Relaxed structures from a DFT study of B on Mo's site in MoS2 (R3m)

They can include metastable forms and reference structures, such as a clean host or a free molecule. Learned potentials proposed many of the starting structures, and made any amorphous part.

A periodic cell (BMo15S32, charge -3), relaxed in r2SCAN+rVV10 with forces of up to 0.24 eV/Å left:
48
Lattice="6.3508 -3.6667 -6.1949 0 7.3333 -6.1949 6.3508 3.6667 6.1949" pbc="T T T"
S 6.326 -1.736 -7.758
S 7.927 0.978 -7.781
S 6.37 3.695 -7.756
S 4.761 0.942 -7.748
S 9.542 3.719 -7.745
S 7.986 6.415 -7.727
S 11.515 6.65 -7.318
Mo 4.755 -0.852 -6.176
Mo 7.926 -0.865 -6.244
Mo 3.184 1.852 -6.189
Mo 6.346 1.868 -6.202
Mo 9.512 1.855 -6.209
Mo 4.765 4.588 -6.217
Mo 7.94 4.59 -6.175
Mo 6.353 7.298 -6.194
Mo 11.094 4.535 -6.113
Mo 9.487 7.319 -6.1
B 12.434 6.497 -5.706
S 1.399 6.514 -4.876
S 6.345 -1.754 -4.68
S 7.93 0.933 -4.658
S 3.167 3.696 -4.651
S 4.718 6.42 -4.674
S 4.768 0.972 -4.621
S 9.489 3.626 -4.602
S 6.335 3.687 -4.636
S 7.895 6.401 -4.588
S 11.05 6.345 -4.477
S 8.037 9.984 -1.672
S 4.8 -0.93 -1.601
S 3.135 1.842 -1.594
S 4.755 4.577 -1.568
S 9.549 7.312 -1.577
S 6.366 1.807 -1.55
S 9.554 1.797 -1.502
S 7.947 4.564 -1.543
S 6.305 7.33 -1.55
Mo 3.193 -0.018 -0.094
Mo 7.948 8.207 -0.066
Mo 4.745 2.731 -0.032
Mo 7.944 2.734 0.013
Mo 6.346 5.479 -0.003
S 3.136 1.81 1.489
S 6.325 1.816 1.538
S 4.744 4.556 1.529
S 9.549 1.856 1.573
S 7.937 4.571 1.557
S 6.396 7.282 1.566

A periodic cell (BMo31S64, charge -3), relaxed in r2SCAN+rVV10 with forces of up to 0.11 eV/Å left:
96
Lattice="-12.7017 0 0 -6.3508 -11 0 -6.3508 -3.6667 12.3898" pbc="T T T"
Mo -11.107 -8.255 0.01
Mo -7.94 -8.185 0.015
Mo -9.518 -5.474 0.004
Mo -4.753 -2.734 0.019
Mo -6.344 -0.023 0
Mo -9.558 -11.006 0.094
Mo -14.299 -2.783 0.09
B -12.968 -0.831 0.494
S -11.305 -0.811 1.317
S -15.913 -9.192 1.49
S -12.719 -9.175 1.539
S -6.362 -9.096 1.523
S -14.304 -6.437 1.534
S -4.761 -6.404 1.533
S -9.534 -3.629 1.542
S -7.984 -0.906 1.523
S -9.503 -9.134 1.573
S -11.111 -6.422 1.553
S -7.933 -6.362 1.563
S -12.656 -3.714 1.569
S -3.199 -3.699 1.591
S -6.359 -3.644 1.555
S -4.802 -0.922 1.606
S -1.639 -0.964 1.726
S -19.047 -10.979 4.632
S -15.879 -10.984 4.631
S -12.7 -10.982 4.632
S -9.527 -10.982 4.638
S -17.461 -8.233 4.628
S -14.288 -8.234 4.63
S -11.112 -8.233 4.629
S -7.933 -8.231 4.624
S -15.872 -5.483 4.632
S -12.699 -5.482 4.632
S -9.523 -5.48 4.628
S -6.34 -5.481 4.629
S -14.286 -2.738 4.641
S -11.111 -2.727 4.632
S -7.933 -2.725 4.632
S -4.759 -2.732 4.64
Mo -19.049 -12.814 6.191
Mo -15.874 -12.814 6.191
Mo -12.698 -12.812 6.192
Mo -9.525 -12.816 6.193
Mo -17.463 -10.063 6.189
Mo -14.287 -10.065 6.185
Mo -11.115 -10.062 6.188
Mo -7.935 -10.062 6.185
Mo -15.874 -7.313 6.187
Mo -12.698 -7.315 6.185
Mo -9.522 -7.313 6.184
Mo -6.348 -7.314 6.183
Mo -14.286 -4.57 6.192
Mo -11.11 -4.561 6.185
Mo -7.932 -4.561 6.181
Mo -4.756 -4.566 6.193
S -19.051 -10.979 7.745
S -15.873 -10.981 7.747
S -12.7 -10.98 7.75
S -9.525 -10.979 7.745
S -17.464 -8.227 7.745
S -14.284 -8.231 7.743
S -11.109 -8.228 7.742
S -7.936 -8.228 7.739
S -15.872 -5.484 7.749
S -12.692 -5.482 7.744
S -9.517 -5.476 7.739
S -6.35 -5.479 7.745
S -14.286 -2.734 7.75
S -11.11 -2.732 7.745
S -7.932 -2.733 7.75
S -4.763 -2.733 7.755
S -17.369 -4.666 10.705
S -22.257 -12.818 10.796
S -19.037 -12.847 10.838
S -12.715 -12.739 10.82
S -20.644 -10.082 10.827
S -17.453 -10.092 10.843
S -14.288 -10.049 10.84
S -11.113 -10.034 10.82
S -19.085 -7.332 10.847
S -15.853 -7.348 10.814
S -12.678 -7.305 10.834
S -9.496 -7.277 10.847
S -14.245 -4.59 10.79
S -15.845 -12.861 10.885
S -11.054 -4.574 10.854
S -7.541 -4.342 11.279
Mo -11.122 -11.874 12.349
Mo -17.452 -6.446 12.326
Mo -15.862 -3.679 12.287
Mo -20.653 -11.928 12.364
Mo -19.052 -9.184 12.387
Mo -12.698 -9.128 12.385
Mo -9.529 -9.14 12.381
Mo -14.285 -6.406 12.369

A periodic cell (BMo15S32, charge -3), relaxed in r2SCAN+rVV10 with forces of up to 0.20 eV/Å left:
48
Lattice="6.3508 -3.6667 -6.1949 0 7.3333 -6.1949 6.3508 3.6667 6.1949" pbc="T T T"
S 7.906 6.364 -7.764
S 6.324 3.648 -7.739
S 3.155 3.694 -7.724
S 4.707 6.385 -7.716
S 1.159 6.615 -7.256
Mo 3.21 1.821 -6.191
Mo 6.356 1.802 -6.206
Mo 9.513 1.802 -6.183
Mo 7.921 4.54 -6.194
Mo 11.077 4.52 -6.193
Mo 4.759 4.553 -6.161
Mo 6.346 7.286 -6.193
Mo 9.513 7.283 -6.248
Mo 1.624 4.517 -6.088
Mo 3.21 7.311 -6.085
B 0.78 7.43 -5.62
S 6.382 -2.048 -4.837
S 4.793 0.838 -4.665
S 7.956 6.388 -4.66
S 11.12 6.364 -4.723
S 7.927 0.87 -4.64
S 3.226 3.595 -4.573
S 6.357 3.623 -4.628
S 9.497 3.623 -4.627
S 4.817 6.385 -4.59
S 1.679 6.34 -4.431
S 0.046 1.925 -1.658
S 6.356 1.795 -1.555
S 9.543 1.776 -1.598
S 1.598 4.578 -1.566
S 7.959 4.575 -1.551
S 11.118 4.599 -1.593
S 4.696 9.985 -1.594
S 3.195 1.763 -1.531
S 4.777 4.564 -1.536
S 3.156 7.286 -1.543
S 6.381 7.344 -1.509
Mo 11.128 2.729 -0.091
Mo 4.786 2.723 0.009
Mo 7.97 2.713 -0.028
Mo 1.627 2.75 -0.049
Mo 6.367 5.481 0.015
S 6.392 1.803 1.541
S 9.569 1.783 1.496
S 7.969 4.539 1.543
S 3.204 1.86 1.58
S 4.781 4.558 1.561
S 6.314 7.31 1.572

A periodic cell (BMo31S64, charge -3), relaxed in r2SCAN+rVV10 with forces of up to 0.15 eV/Å left:
96
Lattice="-12.7017 0 0 -6.3508 -11 0 -6.3508 -3.6667 12.3898" pbc="T T T"
Mo -14.277 -8.246 0
Mo -12.698 -5.494 0.007
Mo -9.509 -5.473 -0.001
Mo -3.206 -5.498 0
Mo -7.962 -2.749 0.02
Mo -15.858 -10.991 0.103
Mo -11.095 -2.774 0.1
B -18.282 -10.872 0.564
S -6.336 -9.357 1.345
S -12.678 -9.17 1.532
S -9.487 -9.189 1.491
S -7.928 -6.461 1.524
S -14.291 -6.41 1.544
S -11.099 -6.427 1.535
S -4.79 -6.431 1.541
S -4.761 -0.919 1.526
S -1.589 -0.937 1.471
S -15.866 -9.102 1.571
S -12.747 -3.668 1.567
S -9.498 -3.699 1.611
S -6.365 -3.681 1.555
S -3.214 -3.678 1.554
S -7.902 -0.923 1.596
S -11.038 -0.955 1.758
S -19.051 -11.003 4.634
S -15.866 -11 4.64
S -12.696 -10.999 4.63
S -9.519 -11.004 4.626
S -17.463 -8.256 4.632
S -14.283 -8.253 4.633
S -11.107 -8.253 4.629
S -7.932 -8.256 4.634
S -15.872 -5.503 4.632
S -12.697 -5.503 4.631
S -9.522 -5.504 4.631
S -6.353 -5.503 4.631
S -11.108 -2.757 4.639
S -7.934 -2.751 4.638
S -14.286 -2.749 4.625
S -4.762 -2.746 4.628
Mo -12.7 -12.831 6.191
Mo -20.638 -10.089 6.19
Mo -17.459 -10.089 6.191
Mo -14.283 -10.085 6.192
Mo -11.11 -10.086 6.186
Mo -19.047 -7.335 6.19
Mo -15.874 -7.338 6.186
Mo -12.698 -7.334 6.187
Mo -9.523 -7.331 6.186
Mo -14.285 -4.582 6.186
Mo -11.109 -4.588 6.19
Mo -7.939 -4.584 6.192
Mo -4.762 -4.582 6.18
Mo -12.699 -1.838 6.188
Mo -9.52 -1.836 6.194
Mo -3.172 -1.836 6.184
S -19.049 -11.004 7.747
S -12.694 -10.999 7.749
S -9.524 -11.005 7.746
S -17.462 -8.253 7.745
S -11.109 -8.252 7.743
S -7.935 -8.251 7.745
S -14.285 -8.249 7.746
S -15.882 -5.498 7.74
S -12.699 -5.503 7.746
S -6.345 -5.497 7.747
S -14.288 -2.751 7.744
S -4.76 -2.754 7.745
S -15.87 -11.002 7.753
S -9.521 -5.505 7.752
S -11.11 -2.756 7.75
S -7.931 -2.754 7.756
S -12.677 -12.716 10.721
S -15.873 -12.86 10.795
S -19.054 -12.842 10.833
S -20.642 -10.073 10.843
S -17.458 -10.068 10.837
S -11.114 -10.056 10.815
S -14.306 -10.044 10.792
S -12.741 -7.323 10.833
S -9.556 -7.347 10.833
S -11.157 -4.603 10.82
S -8.016 -4.645 10.796
S -22.222 -12.869 10.852
S -19.039 -7.294 10.88
S -15.92 -7.276 10.85
S -14.365 -4.581 10.856
S -17.902 -4.351 11.319
Mo -14.286 -11.898 12.296
Mo -11.091 -11.884 12.331
Mo -9.556 -3.69 12.339
Mo -17.446 -11.922 12.365
Mo -12.717 -9.161 12.368
Mo -7.99 -6.451 12.388
Mo -11.153 -6.435 12.381
Mo -12.727 -3.688 12.384

A periodic cell (BMo15S32, charge -3), relaxed in r2SCAN+rVV10 with forces of up to 0.19 eV/Å left:
48
Lattice="6.3508 -3.6667 -6.1949 0 7.3333 -6.1949 6.3508 3.6667 6.1949" pbc="T T T"
S 6.352 3.668 -7.752
S 9.529 3.676 -7.74
S 7.954 6.419 -7.729
Mo 7.958 -0.898 -6.154
Mo 3.196 1.84 -6.193
Mo 6.352 1.83 -6.193
Mo 9.508 1.84 -6.19
Mo 1.596 4.561 -6.163
Mo 4.764 4.578 -6.193
Mo 7.938 4.576 -6.186
Mo 3.197 7.341 -6.165
Mo 6.352 7.313 -6.188
Mo 4.747 -0.906 -6.147
Mo 11.105 4.557 -6.146
Mo 9.508 7.343 -6.14
S 6.355 -1.83 -4.662
S 1.557 6.433 -4.706
S 11.118 6.413 -4.655
S 4.771 0.927 -4.62
S 7.932 0.926 -4.621
S 3.185 3.668 -4.623
S 6.347 3.664 -4.638
S 9.513 3.658 -4.616
S 4.763 6.406 -4.626
S 7.928 6.405 -4.617
S 1.583 4.582 -1.555
S 9.523 7.336 -1.552
S 4.76 -0.915 -1.547
S 3.185 1.84 -1.522
S 6.352 1.832 -1.529
S 9.517 1.834 -1.514
S 4.76 4.586 -1.528
S 7.94 4.585 -1.529
S 11.119 4.571 -1.549
S 6.346 7.329 -1.519
Mo 4.766 2.748 0.02
Mo 7.939 2.748 0.024
Mo 6.352 5.5 0.019
S 3.169 1.824 1.573
S 6.349 1.821 1.568
S 9.535 1.83 1.583
S 4.753 4.587 1.571
S 7.95 4.59 1.569
S 6.358 7.343 1.574
S 4.803 2.772 4.631
S 7.916 2.762 4.576
S 6.351 5.47 4.61
B 6.367 3.667 4.819

A periodic cell (BMo31S64, charge -3), relaxed in r2SCAN+rVV10 with forces of up to 0.13 eV/Å left:
96
Lattice="-12.7017 0 0 -6.3508 -11 0 -6.3508 -3.6667 12.3898" pbc="T T T"
Mo -15.856 -11 0.04
Mo -17.452 -8.227 0.048
Mo -14.287 -8.248 0.022
Mo -11.117 -8.25 0.024
Mo -12.704 -5.504 0.022
Mo -9.506 -5.486 0.006
Mo -6.353 -5.496 0.009
Mo -3.198 -5.488 0.007
Mo -11.103 -2.77 0.041
Mo -7.94 -2.752 0.007
Mo -4.768 -2.753 0.012
Mo -6.353 -0.024 0.007
Mo -9.551 -10.998 0.054
Mo -7.952 -8.229 0.052
Mo -14.303 -2.774 0.051
S -6.35 -9.179 1.529
S -11.144 -0.901 1.506
S -1.574 -0.912 1.538
S -15.886 -9.175 1.573
S -12.704 -9.179 1.566
S -9.518 -9.171 1.581
S -14.301 -6.411 1.566
S -11.104 -6.41 1.567
S -7.936 -6.405 1.579
S -4.769 -6.406 1.577
S -12.699 -3.658 1.575
S -9.519 -3.665 1.577
S -6.354 -3.666 1.559
S -3.188 -3.671 1.58
S -7.938 -0.926 1.575
S -4.774 -0.926 1.58
S -19.053 -11.001 4.623
S -15.881 -11.004 4.627
S -12.701 -10.998 4.633
S -9.523 -11.003 4.627
S -17.467 -8.252 4.628
S -14.29 -8.252 4.636
S -11.113 -8.252 4.636
S -7.936 -8.252 4.628
S -15.875 -5.502 4.634
S -12.702 -5.501 4.637
S -9.529 -5.503 4.635
S -6.35 -5.5 4.635
S -4.763 -2.751 4.635
S -14.29 -2.748 4.628
S -11.114 -2.748 4.628
S -7.939 -2.75 4.635
Mo -17.466 -10.085 6.186
Mo -14.293 -10.087 6.19
Mo -11.112 -10.086 6.192
Mo -7.941 -10.085 6.187
Mo -15.88 -7.334 6.192
Mo -12.701 -7.336 6.194
Mo -9.525 -7.335 6.193
Mo -6.352 -7.335 6.188
Mo -17.462 -4.585 6.189
Mo -14.291 -4.582 6.192
Mo -11.114 -4.582 6.191
Mo -7.943 -4.585 6.189
Mo -12.703 -1.834 6.187
Mo -9.529 -1.833 6.188
Mo -6.352 -1.83 6.188
Mo -3.175 -1.833 6.188
S -19.053 -11.001 7.745
S -15.88 -11.002 7.748
S -12.703 -11.002 7.747
S -9.524 -11.003 7.749
S -17.468 -8.253 7.747
S -14.292 -8.253 7.749
S -11.112 -8.253 7.749
S -7.936 -8.253 7.748
S -15.879 -5.5 7.749
S -12.702 -5.499 7.749
S -9.525 -5.5 7.749
S -6.352 -5.502 7.747
S -14.29 -2.748 7.748
S -11.115 -2.748 7.747
S -7.94 -2.75 7.747
S -4.763 -2.75 7.747
S -12.702 -12.866 10.812
S -14.285 -10.096 10.849
S -11.119 -10.092 10.846
S -15.882 -7.328 10.842
S -12.702 -7.333 10.843
S -9.52 -7.323 10.849
S -17.485 -4.574 10.787
S -14.297 -4.583 10.844
S -7.9 -4.563 10.828
S -22.223 -12.829 10.874
S -19.051 -12.837 10.863
S -15.88 -12.834 10.883
S -20.644 -10.082 10.862
S -17.461 -10.084 10.864
S -19.056 -7.339 10.878
S -11.099 -4.581 10.853
B -6.336 -3.669 11.021

A periodic cell (BMo15S32, charge -2, atomic moments summing to 0.8 μB), relaxed in r2SCAN+rVV10 with forces of up to 0.27 eV/Å left:
48
Lattice="6.3508 -3.6667 -6.1949 0 7.3333 -6.1949 6.3508 3.6667 6.1949" pbc="T T T"
S 4.779 0.995 -7.83
S 6.336 3.707 -7.8
Mo 4.801 -0.85 -6.289
Mo 7.951 4.598 -6.268
Mo 7.944 -0.848 -6.222
Mo 6.36 1.881 -6.249
Mo 1.61 4.527 -6.155
Mo 4.755 4.6 -6.226
Mo 3.194 7.35 -6.148
B 0.257 6.443 -5.753
S 11.309 6.499 -4.902
S 6.354 -1.725 -4.718
S 4.777 0.951 -4.703
S 7.94 0.984 -4.673
S 6.372 3.703 -4.691
S 9.54 3.697 -4.697
S 8.007 6.434 -4.732
S 3.219 3.629 -4.647
S 4.802 6.419 -4.649
S 1.653 6.342 -4.519
S 7.908 -0.922 -1.65
S 9.574 1.853 -1.658
S 4.708 -0.899 -1.569
S 3.146 1.809 -1.556
S 6.345 1.817 -1.599
S 0.03 1.936 -1.595
S 1.596 4.623 -1.6
S 4.763 4.569 -1.591
S 7.955 4.583 -1.615
S 3.167 7.318 -1.625
S 6.397 7.318 -1.591
S 9.51 7.387 -1.598
S 7.53 10.309 -1.163
Mo 9.536 -0.012 -0.169
Mo 7.97 2.736 -0.083
Mo 9.545 5.526 -0.061
Mo 4.766 8.204 -0.102
Mo 6.358 -0.018 -0.047
Mo 4.761 2.74 -0.036
Mo 3.176 5.523 -0.043
Mo 6.364 5.473 -0.046
S 9.585 1.807 1.426
S 6.388 1.826 1.488
S 3.162 1.869 1.536
S 4.768 4.572 1.509
S 7.97 4.555 1.485
S 6.316 7.27 1.53
S 4.683 2.648 4.469

A periodic cell (BMo31S64, charge -2, atomic moments summing to 0.8 μB), relaxed in r2SCAN+rVV10 with forces of up to 0.18 eV/Å left:
96
Lattice="-12.7017 0 0 -6.3508 -11 0 -6.3508 -3.6667 12.3898" pbc="T T T"
Mo -14.297 -8.265 0.006
Mo -4.772 -8.196 0.011
Mo -3.183 -5.482 0.001
Mo -7.96 -2.747 0.011
Mo -15.873 -10.991 0.091
Mo -11.112 -2.803 0.085
B -12.452 -0.893 0.484
S -1.393 -0.841 1.34
S -12.678 -9.183 1.536
S -9.475 -9.207 1.474
S -6.349 -9.076 1.531
S -11.096 -6.453 1.53
S -14.293 -6.432 1.548
S -7.941 -6.4 1.53
S -6.344 -3.648 1.548
S -3.168 -3.643 1.543
S -4.707 -0.912 1.506
S -15.897 -9.138 1.579
S -4.765 -6.368 1.559
S -12.747 -3.739 1.572
S -9.504 -3.708 1.588
S -7.912 -0.928 1.588
S -11.067 -0.991 1.724
S -19.043 -11.01 4.634
S -15.864 -11.013 4.636
S -12.691 -11.012 4.629
S -9.512 -11.013 4.632
S -17.455 -8.261 4.628
S -14.279 -8.262 4.631
S -11.101 -8.263 4.629
S -7.929 -8.262 4.627
S -15.866 -5.513 4.631
S -12.69 -5.514 4.632
S -9.518 -5.514 4.63
S -6.348 -5.512 4.625
S -14.277 -2.757 4.631
S -11.103 -2.769 4.639
S -7.93 -2.763 4.635
S -4.756 -2.756 4.628
Mo -20.629 -10.092 6.187
Mo -17.453 -10.093 6.186
Mo -14.279 -10.096 6.186
Mo -11.107 -10.096 6.184
Mo -19.042 -7.343 6.182
Mo -15.868 -7.346 6.186
Mo -12.693 -7.347 6.185
Mo -9.517 -7.343 6.186
Mo -17.459 -4.592 6.178
Mo -14.279 -4.594 6.184
Mo -11.104 -4.599 6.19
Mo -7.933 -4.595 6.189
Mo -15.869 -1.847 6.187
Mo -12.689 -1.845 6.189
Mo -9.515 -1.847 6.192
Mo -6.345 -1.844 6.188
S -19.042 -11.011 7.743
S -15.865 -11.011 7.746
S -12.69 -11.012 7.746
S -9.517 -11.012 7.74
S -17.457 -8.261 7.741
S -14.279 -8.262 7.743
S -11.104 -8.264 7.741
S -7.927 -8.259 7.742
S -15.876 -5.506 7.738
S -12.695 -5.514 7.743
S -9.518 -5.516 7.745
S -6.339 -5.511 7.742
S -14.281 -2.761 7.74
S -11.103 -2.765 7.75
S -4.757 -2.765 7.744
S -7.926 -2.764 7.752
S -8.034 -4.691 10.702
S -19.066 -12.856 10.835
S -15.838 -12.826 10.786
S -12.687 -12.742 10.83
S -20.651 -10.103 10.841
S -17.458 -10.095 10.822
S -11.109 -10.056 10.836
S -14.29 -10.03 10.813
S -19.024 -7.354 10.842
S -9.539 -7.36 10.811
S -15.914 -7.285 10.839
S -12.726 -7.311 10.829
S -11.156 -4.599 10.795
S -22.264 -12.863 10.879
S -14.361 -4.575 10.864
S -17.88 -4.364 11.271
Mo -14.253 -11.872 12.347
Mo -20.648 -6.466 12.334
Mo -9.52 -3.694 12.272
Mo -17.445 -11.938 12.359
Mo -19.049 -9.201 12.386
Mo -15.874 -9.145 12.375
Mo -12.704 -9.132 12.38
Mo -11.115 -6.421 12.364
Mo -12.71 -3.689 12.387

A periodic cell (BMo15S32, charge +1), relaxed in HSE06 with forces of up to 0.12 eV/Å left:
48
Lattice="6.3508 -3.6667 -6.1949 0 7.3333 -6.1949 6.3508 3.6667 6.1949" pbc="T T T"
S 4.761 0.94 -7.68
S 7.922 0.886 -7.687
S 3.18 3.662 -7.691
S 6.344 3.678 -7.71
S 4.715 6.417 -7.676
Mo 3.166 1.836 -6.15
Mo 9.524 1.831 -6.172
Mo 6.358 1.851 -6.16
Mo 4.765 4.584 -6.153
Mo 7.973 4.612 -6.215
Mo 6.351 7.318 -6.177
Mo 4.74 -0.873 -6.134
Mo 7.895 -0.896 -6.081
Mo 1.621 4.544 -6.122
Mo 3.169 7.288 -6.077
S 11.795 6.811 -5.419
S 9.564 3.722 -4.683
S 8.012 6.424 -4.673
S 6.319 -1.721 -4.6
S 4.761 0.964 -4.612
S 7.94 0.982 -4.596
S 3.206 3.64 -4.594
S 6.396 3.703 -4.647
S 1.657 6.335 -4.591
S 4.804 6.397 -4.602
S 7.902 -0.894 -1.573
S 3.172 7.291 -1.564
S 6.311 1.836 -1.482
S 9.509 1.862 -1.517
S 4.754 4.549 -1.488
S 7.926 4.574 -1.487
S 6.362 7.298 -1.505
S 3.105 1.796 -1.417
S 12.642 1.755 -1.447
S 7.829 10.072 -1.446
Mo 9.507 0.007 -0.07
Mo 4.766 8.231 -0.056
Mo 7.94 2.738 0.047
Mo 6.341 5.489 0.049
Mo 4.728 2.731 0.068
S 9.537 1.782 1.549
S 3.138 1.817 1.622
S 6.344 1.808 1.57
S 4.743 4.579 1.581
S 7.933 4.575 1.582
S 6.317 7.363 1.554
S 4.668 2.69 4.413
B 6.145 3.554 5.256

A periodic cell (BMo15S32, charge +1), relaxed in HSE06 with forces of up to 0.19 eV/Å left:
48
Lattice="6.3508 -3.6667 -6.1949 0 7.3333 -6.1949 6.3508 3.6667 6.1949" pbc="T T T"
S 4.76 0.946 -7.696
S 7.918 0.89 -7.684
S 3.19 3.659 -7.7
S 6.344 3.673 -7.712
S 4.72 6.416 -7.676
Mo 3.166 1.834 -6.158
Mo 9.526 1.834 -6.177
Mo 6.354 1.851 -6.161
Mo 4.771 4.582 -6.156
Mo 7.967 4.605 -6.213
Mo 6.356 7.326 -6.179
Mo 4.729 -0.853 -6.137
Mo 7.884 -0.875 -6.069
Mo 1.619 4.52 -6.137
Mo 3.175 7.262 -6.064
S 11.773 6.793 -5.359
S 9.571 3.728 -4.689
S 8.019 6.426 -4.681
S 6.322 -1.692 -4.581
S 4.755 0.969 -4.606
S 7.942 0.998 -4.596
S 3.206 3.639 -4.6
S 6.393 3.697 -4.648
S 1.676 6.334 -4.581
S 4.822 6.392 -4.6
S 7.907 -0.897 -1.568
S 3.167 7.295 -1.566
S 6.305 1.836 -1.491
S 9.514 1.883 -1.525
S 4.746 4.541 -1.495
S 7.922 4.57 -1.5
S 6.382 7.286 -1.523
S 12.645 1.744 -1.427
S 3.09 1.787 -1.399
S 7.819 10.081 -1.428
Mo 9.521 0.01 -0.082
Mo 4.777 8.235 -0.079
Mo 7.925 2.74 0.035
Mo 6.335 5.48 0.034
Mo 4.726 2.728 0.068
S 9.535 1.802 1.542
S 6.326 7.348 1.543
S 3.131 1.811 1.625
S 6.344 1.809 1.572
S 4.741 4.58 1.576
S 7.926 4.57 1.572
S 4.678 2.697 4.412
B 6.135 3.546 5.306

A periodic cell (BMo15S32, net moment 1 μB), relaxed in HSE06 with forces of up to 0.12 eV/Å left:
48
Lattice="6.3508 -3.6667 -6.1949 0 7.3333 -6.1949 6.3508 3.6667 6.1949" pbc="T T T"
B 6.55 3.555 -11.487
S 4.771 0.992 -7.804
S 3.131 3.728 -7.71
S 6.316 3.696 -7.747
S 4.687 6.428 -7.718
S 0.923 6.802 -7.003
Mo 6.353 1.849 -6.233
Mo 4.742 4.605 -6.19
Mo 7.941 4.584 -6.239
Mo 1.567 4.568 -6.125
Mo 3.181 7.356 -6.126
S 6.407 -1.915 -4.774
S 11.227 6.414 -4.773
S 4.785 0.881 -4.716
S 7.941 0.938 -4.694
S 6.359 3.677 -4.685
S 9.518 3.663 -4.69
S 7.994 6.423 -4.727
S 3.191 3.632 -4.639
S 4.797 6.435 -4.641
S 1.665 6.373 -4.416
S 9.566 1.821 -1.654
S 7.894 -0.942 -1.603
S 3.174 1.796 -1.551
S 6.359 1.809 -1.584
S 0.055 1.955 -1.609
S 1.599 4.626 -1.58
S 4.774 4.577 -1.568
S 7.963 4.589 -1.587
S 3.157 7.309 -1.587
S 6.386 7.351 -1.551
S 4.705 9.989 -1.611
Mo 9.538 -0.053 -0.146
Mo 7.98 2.732 -0.085
Mo 1.633 2.802 -0.062
Mo 11.167 2.778 -0.139
Mo 4.744 8.189 -0.061
Mo 6.357 -0.01 -0.028
Mo 4.781 2.736 -0.041
Mo 3.181 5.505 -0.035
Mo 6.374 5.483 -0.039
Mo 9.536 5.501 -0.029
S 9.609 1.792 1.388
S 6.407 1.834 1.48
S 3.198 1.879 1.52
S 7.964 4.539 1.486
S 4.783 4.569 1.492
S 6.325 7.288 1.52

A periodic cell (BMo15S32, charge -1), relaxed in HSE06:
48
Lattice="6.3508 -3.6667 -6.1949 0 7.3333 -6.1949 6.3508 3.6667 6.1949" pbc="T T T"
B 6.538 3.561 -11.515
S 4.773 1.002 -7.806
S 3.108 3.74 -7.706
S 6.311 3.697 -7.747
S 0.927 6.799 -7.029
Mo 6.356 1.851 -6.233
Mo 4.732 4.607 -6.196
Mo 7.937 4.581 -6.239
S 6.41 -1.915 -4.786
S 11.229 6.407 -4.787
S 4.788 0.886 -4.718
S 7.939 0.942 -4.681
S 6.349 3.681 -4.69
S 9.513 3.661 -4.684
S 4.778 6.442 -4.657
S 7.992 6.42 -4.73
S 3.176 3.646 -4.649
S 1.638 6.388 -4.423
S 9.583 1.812 -1.654
S 7.884 -0.949 -1.607
S 3.184 1.81 -1.556
S 6.364 1.809 -1.581
S 0.067 1.954 -1.599
S 1.603 4.621 -1.579
S 4.775 4.577 -1.56
S 7.969 4.588 -1.583
S 3.165 7.308 -1.581
S 6.385 7.333 -1.559
S 4.708 9.98 -1.608
S 4.666 -0.889 -1.51
Mo 9.537 -0.078 -0.157
Mo 7.992 2.726 -0.087
Mo 11.186 2.79 -0.147
Mo 6.353 -0.012 -0.03
Mo 4.79 2.736 -0.035
Mo 1.667 2.802 -0.045
Mo 3.175 5.506 -0.029
Mo 6.38 5.473 -0.032
Mo 9.538 5.508 -0.029
Mo 4.772 8.154 -0.044
Mo 3.152 0.069 0.076
Mo 7.867 8.236 0.076
S 9.629 1.778 1.372
S 6.42 1.831 1.479
S 3.213 1.894 1.54
S 7.976 4.531 1.486
S 4.785 4.568 1.497
S 6.321 7.264 1.54

A periodic cell (BMo15S32, charge -2, net moment 1 μB), relaxed in HSE06 with forces of up to 0.12 eV/Å left:
48
Lattice="6.3508 -3.6667 -6.1949 0 7.3333 -6.1949 6.3508 3.6667 6.1949" pbc="T T T"
B 6.588 3.535 -11.58
S 4.768 0.995 -7.79
S 7.892 6.39 -7.785
S 3.126 3.739 -7.703
S 6.314 3.695 -7.734
S 4.685 6.431 -7.699
S 1.011 6.752 -7.091
Mo 3.19 1.848 -6.209
Mo 6.355 1.848 -6.223
Mo 4.74 4.601 -6.178
Mo 7.936 4.582 -6.226
Mo 6.353 7.319 -6.209
Mo 1.553 4.561 -6.103
Mo 3.178 7.378 -6.106
S 6.409 -1.949 -4.819
S 11.259 6.429 -4.821
S 4.787 0.887 -4.705
S 7.937 0.935 -4.675
S 6.356 3.674 -4.674
S 9.517 3.667 -4.679
S 7.988 6.421 -4.711
S 3.19 3.64 -4.626
S 4.791 6.432 -4.634
S 1.648 6.384 -4.426
S 6.358 1.812 -1.562
S 9.566 1.821 -1.625
S 0.049 1.965 -1.615
S 1.597 4.624 -1.573
S 7.965 4.593 -1.566
S 3.157 7.313 -1.57
S 4.686 9.985 -1.622
S 3.184 1.799 -1.543
S 4.771 4.582 -1.55
S 6.394 7.345 -1.544
Mo 9.524 -0.045 -0.124
Mo 7.978 2.734 -0.063
Mo 1.655 2.805 -0.052
Mo 11.156 2.785 -0.124
Mo 4.784 2.742 -0.022
Mo 3.169 5.508 -0.019
Mo 6.372 5.486 -0.02
Mo 4.762 8.167 -0.05
S 9.6 1.797 1.413
S 6.402 1.833 1.495
S 3.197 1.892 1.537
S 7.966 4.547 1.499
S 4.778 4.576 1.508
S 6.311 7.285 1.539
